formula	symmetry	case	method	result	experiment
orthorhombic yttrium barium copper oxide	-	-	HSEsol	elastic constant C33 172 GPa; elastic constant C44 60.1 GPa; elastic constant C66 103 GPa	-
CdP4 (cadmium tetraphosphide)	P2_1/c, No. 14	-	revPBE+D3	lattice constant a 5.185 Å; lattice constant b 5.060 Å; lattice constant c 7.539 Å; cell angle β 99.68 degrees	a = 5.27, b = 5.19, c = 7.66 Å (X-ray diffraction, on the paper's own axes)
barite (barium sulfate)	-	-	rev-vdW-DF2	elastic constant C33 110 GPa; elastic constant C44 6.7 GPa; elastic constant C66 25.3 GPa	-
half-Heusler titanium cobalt antimonide	-	-	r²SCAN	formation energy -0.66 eV per atom	-
VAu2	Cmcm, No. 63	-	r2SCAN0	spin moment of V 2.51 μB	-
Cd4P2I3	Pbca	-	rev-vdW-DF2	volume 29.1 Å³ per atom	volume 28.83 Å³/atom (diffraction)
chalcopyrite cadmium germanium arsenide	-	geometry: r2SCAN-rVV10	LC-ωPBE	calculated band gap 4.66 eV	band gap 0.54 eV (298 K)
HgIn2S4	Fd-3m	-	B3LYP	formation energy -0.52 eV per atom	-